Computed values

Within rev-vdW-DF2, trigonal TiS2 (P-3m1) is found to have a volume of 18.8 Å3/atom. In experiments on TiS2 (P-3m1), the volume is 19.14 Å³/atom (diffraction).
Within PBEsol, trigonal HgCd2S3 (P3m1) is found to have a volume of 25.0 Å3/atom.
monoclinic GeSiO4 (P21) was studied in PBEsol, where its volume equals 15.6 Å3/atom.
Janus SnSSe (P3m1) was studied in PBE+D3, where its volume equals 25.0 Å3/atom.